Calculated properties

NbTaC₂ [P6̄m2] was studied in r²SCAN, where its cell volume per atom equals 13.1 Å³/atom.
Ti2CN [P-3m1] was studied in GFN1-xTB (tight binding), where its cell volume per atom equals 9.5 Å³/atom.
Li6CSe [P-6m2] was studied in GGA-PBE, where its cell volume per atom equals 13.8 Å³/atom.
Experiment gives Ca3NSb (Pm-3m) a volume of 22.87 Å³/atom (diffraction). antiperovskite Ca₃NSb was studied in DFT-LDA, where its cell volume per atom equals 21.5 Å³/atom.